Calculated properties

Sn3(PO4)2 (C2/c) by DFT-r2SCAN => formation energy -2.0 eV per atom
monoclinic Sr6Rh2NI3 (C2/m) by r²SCAN+rVV10 => formation energy -1.0 eV per atom
Ba6PtO5 (C2/m) by DFT-r2SCAN => formation energy -2.4 eV per atom
trigonal Cs3HI2 (P-3m1) by r²SCAN+rVV10 => formation energy -1.2 eV per atom
orthorhombic Sc2HfCu3 (Cmmm) by DFT-r2SCAN => formation energy -0.2 eV per atom
orthorhombic YZn3 (Cmcm) by DFT-r2SCAN => formation energy -0.4 eV per atom [expt.: YZn3 (Pnma): formation enthalpy = -160 kJ/mol (give or take 0.02, extrapolated from higher temperatures, at 298 K, from the vapour pressure of zinc)]
Tl3Y3NpSe8 (R-3m) by r²SCAN+rVV10 => formation energy -1.6 eV per atom
monoclinic SrCa2Ni2 (C2/c) by DFT-r2SCAN => formation energy 0.0 eV per atom
Ta2Ni2Ga (Cmmm) by DFT-r2SCAN => formation energy -0.3 eV per atom
hexagonal CaZn2Ga3 (P6/mmm) by DFT-r2SCAN => formation energy -0.2 eV per atom
cubic PtIn6Ge2O9 (Fm-3m) by DFT-r2SCAN => formation energy -1.6 eV per atom
orthorhombic Sr6CuAu2 (Pnnm) by DFT-r2SCAN => formation energy -0.4 eV per atom
orthorhombic LaPdGaAl2 (Imm2) by DFT-r2SCAN => formation energy -0.7 eV per atom
monoclinic K2SnP2O7 (P21/c) by DFT-r2SCAN => formation energy -2.3 eV per atom
tetragonal UFeAs2 (P4/nmm) by DFT-r2SCAN => formation energy -0.7 eV per atom
monoclinic Li2B6O9F2 (Cc) by DFT-r2SCAN => formation energy -2.7 eV per atom